{"compound": "AlAs2Ga4P3", "space_group": "R3m, No. 160", "method": "HSE06", "calculated widest gap near the Fermi level [eV]": 2.019, "calculated gap between filled and empty levels [eV]": 2.019}
{"compound": "ordered Ge0.6Si0.4", "space_group": "I41/amd, No. 141", "expt.": "Ge0.6Si0.4 (alloy, amorphous): optical gap = 1.41 eV (film, hydrogenated alloy)", "method": "LDA", "calculated widest gap near the Fermi level [eV]": 0.312, "calculated gap between filled and empty levels [eV]": 0.312}
{"compound": "6H-ZnS", "space_group": "P63mc", "system": "Rh substituting for Zn (site 2 of 3), 1 in 18", "expt.": "undoped ZnS (6H, P63mc): band gap = 3.84 eV", "method": "TASK", "remark": "doubtful", "calculated widest gap near the Fermi level [eV]": 1.498}
{"compound": "M-yttrium orthotantalate", "space_group": "C2/c, No. 15", "system": "Cr_Y center, substitution level 1/4", "expt.": "undoped YTaO4 (C2/c): band gap = 5.0 eV (transmittance)", "method": "DD-r2SCANH", "calculated widest gap near the Fermi level [eV]": 5.123, "calculated gap between filled and empty levels [eV]": 5.123, "net spin moment of the cell [μB]": 3, "largest spin moment on one atom [μB]": 2.900}
{"compound": "GeHfN2O", "space_group": "Cm, No. 8", "method": "PBEsol", "calculated widest gap near the Fermi level [eV]": 2.209, "calculated gap between filled and empty levels [eV]": 2.209}
{"compound": "HgO", "space_group": "P3221", "system": "Ta substituting for Hg, 8.33% Ta", "expt.": "undoped HgO (Pnma): band gap = 2.21 eV (300 K)", "method": "HSE06", "calculated widest gap near the Fermi level [eV]": 1.509, "calculated gap between filled and empty levels [eV]": 0.000}
{"compound": "Fr2HCl", "space_group": "R-3m", "system": "neutral Fr interstitial, 28-atom cell", "method": "HSE06", "remark": "doubtful: the k-mesh, or the interpolation on it, may be too coarse", "calculated widest gap near the Fermi level [eV]": 3.361}
{"compound": "Cl4HgTi2", "space_group": "C2/m, No. 12", "method": "HSEsol", "calculated widest gap near the Fermi level [eV]": 0.676, "calculated gap between filled and empty levels [eV]": 0.676}